HSE06 hybrid DFT gives K2LuInBr6 (Pc) a calculated band-gap energy of 4.23 eV.
r2SCAN meta-GGA gives BePd3Ca2 (R-3m, No. 166) a formation energy from the elements of -0.61 eV per atom.
r2SCAN meta-GGA gives SnAs2S (Pmn21, No. 31) a r2SCAN electronic dielectric constant of 14.41.
r2SCAN+rVV10 gives PbZnK2 (Cmcm, No. 63) a ρ of 4.12 g cm⁻³, a formation energy with respect to competing phases of 12 meV/atom and an E_coh per atom of 1.85 eV per atom.
r2SCAN+U predicts that MoCrCaO4 (Imma, No. 74) has a ρ of 4.74 g cm⁻³ and a formation energy with respect to competing phases of 38 meV/atom.
GGA-PBE gives Nb2CaB6 (P6/mmm, No. 191) a formation energy from the elements of -0.58 eV per atom.
r2SCAN+rVV10 predicts that PaCI3 (C2/m, No. 12) (remark: the magnetic order is undecided) has a magnetization M of 0.20 Bohr magnetons per atom.
r2SCAN+rVV10 predicts that Pb5TlBa2 (Amm2, No. 38) (spin-unpolarized) has a formation energy from the elements of -0.49 eV per atom.
r2SCAN+rVV10 predicts that Li2MnO6H6 (R3, No. 146) has a formation energy from the elements of -1.52 eV per atom.
r2SCAN meta-GGA predicts that Au7KRb2 (P3m1, No. 156) has a ρ of 9.96 g cm⁻³, a formation energy with respect to competing phases of 40 meV/atom, an E_coh per atom of 2.91 eV per atom and a total DOS at the Fermi energy of 0.27 per eV per atom.
r2SCAN+U gives CrLiCs2F6 (P-3m1, No. 164) (remark: the magnetic order is undecided) a magnetization M of 0.30 Bohr magnetons per atom.
r2SCAN+U gives Mn2NiCl6 (C2/m, No. 12) a ρ of 3.24 g cm⁻³ and a formation energy with respect to competing phases of 30 meV/atom.
r2SCAN+rVV10 gives ZnMg3O3F2 (P3m1, No. 156) a formation energy from the elements of -2.94 eV per atom.
r2SCAN meta-GGA gives FeGaSb2 (I-42d) a ρ of 5.47 g cm⁻³, a formation energy with respect to competing phases of 268 meV/atom and an E_coh per atom of 3.00 eV per atom.
HSEsol predicts that KSc2InTe4 (R-3m) has a formation energy from the elements of -1.22 eV per atom.
r2SCAN meta-GGA predicts that ReKCl6 (P42/m, No. 84) has a transport spin polarization for the optimal current direction of 0.0 %, a largest altermagnetic splitting between spin-up and spin-down bands of 0.00 eV, an average altermagnetic spin splitting of 0.000 eV and an E(lowest non-altermagnetic order) − E(lowest altermagnetic order) of -38.9 meV per magnetic atom.
r2SCAN meta-GGA predicts that Mg2Th (I4/mmm, No. 139) has a formation energy from the elements of 0.02 eV per atom. When Mg2Th (phase not stated) is measured, the formation enthalpy is -7.5 kcal/mol (298 K).
GGA-PBE predicts that Cs2NaLuCl6 (P-3m1) has a V/N of 34.5 Å³/atom.
r2SCAN+U predicts that Ni2Li5F12 (P312, No. 149) has a formation energy from the elements of -2.49 eV per atom.
r2SCAN meta-GGA gives TlPd6Y (Fm-3m, No. 225) a ρ of 11.48 g cm⁻³, an E_coh per atom of 4.39 eV per atom and a total DOS at the Fermi energy of 0.442 per eV per atom.
GGA-PBE gives spinel Cr2MnS4 a V/N of 18.1 Å³/atom. When it is measured, the volume is 18.45 Å³/atom (diffraction).
r2SCAN+U gives Be10Mn3O16 (P2/m) an elastic shear modulus of 149 GPa and a Young's modulus of elasticity of 365 GPa.
r2SCAN meta-GGA gives Zr4Sb2H (I4mm, No. 107) an elastic shear modulus of 38 GPa and a Young's modulus of elasticity of 104 GPa.
derived from a Pourbaix diagram (r2SCAN+U, with tabulated energies of ions and oxides) predicts that CuCo2O4 (I41/amd) has a maximum Pourbaix decomposition energy per Co atom at pH 14 from 0.6 to 1.5 V of 0.29 eV.
the RPA on formation and cohesion (on PBEsol's orbitals) gives RhB (P63/mmc) a RPA-calculated E_form of -0.37 eV per atom and a RPA atomization energy per atom of 5.82 eV per atom.
r2SCAN meta-GGA gives Fe12Zr2Si5 (C2, No. 5) a formation energy from the elements of -0.27 eV per atom.
GGA-PBE predicts that C15 Fe2Zr has a calculated band-gap energy of 0.00 eV.
r2SCAN+rVV10 predicts that Au2ReCl6 (I4/m) has a ρ of 5.69 g cm⁻³, a formation energy with respect to competing phases of 99 meV/atom and an E_coh per atom of 3.15 eV per atom.
GGA-PBE predicts that IrCsSe2 (R3m, No. 160) has a V/N of 26.1 Å³/atom.
GGA-PBEsol gives NiAg2O2 (P-3m1, No. 164) a maximum magnetic moment on an individual atom of 0.40 Bohr magnetons, a μ_0M_s of 0.00 T, an unsigned degree of spin polarisation at EF of 0.0 % and a ferromagnetic stabilization energy relative to the lowest competing magnetic order of -6 meV per magnetic atom.
r2SCAN+rVV10 predicts that BeK4As2 (R-3m, No. 166) has a magnetization M of 0.00 Bohr magnetons per atom.
r2SCAN meta-GGA predicts that Co3Tc (P63/mmc, No. 194) has a calculated band-gap energy of 0.00 eV.